{"formula": "BaCuGe2 (barium copper germanide)", "sg": "R-3m, no. 166", "xc": "r2SCAN", "ρ_ph(300 K) in the ab plane [μΩ-cm]": 26.13, "phonon-limited resistivity along the c axis at room temperature [μΩ-cm]": 42.93, "electron-phonon coupling constant λ": 0.426, "conduction-electron mean free path at room temperature [nm]": 7.576}
{"formula": "Mg5S3SeTe", "sg": "Imm2, no. 44", "case": "pressure: 2 GPa", "xc": "r2SCAN0", "calculated E_gap [eV]": 3.62}
{"formula": "Ni2HfAs2", "sg": "P-3m1", "xc": "LAK", "remark": "doubtful: it includes the strain energy of another functional's geometry", "enthalpy of formation [eV per atom]": -0.52}
{"formula": "wurtzite-stannite Cu2CdGeS4", "xc": "r2SCAN", "cell volume per atom [Å^3/atom]": 19.8, "experimental value": "volume = 19.85 Å³/atom (diffraction)"}
{"formula": "W3VCN", "sg": "Imm2, no. 44", "xc": "PBEsol", "remark": "without LO-TO splitting", "ω_max(Γ) [1/cm]": 758}
{"formula": "CaLiScIn", "sg": "F-43m", "xc": "optB86b-vdW", "cell volume per atom [Å^3/atom]": 24.2}
{"formula": "In2PAs", "sg": "P3m1, no. 156", "xc": "HSE06", "calculated E_gap [eV]": 0.84}
{"formula": "K2Ca2SbBi", "sg": "P4mm, no. 99", "xc": "HSE06", "remark": "without LO-TO splitting", "ω_max(Γ) [1/cm]": 198}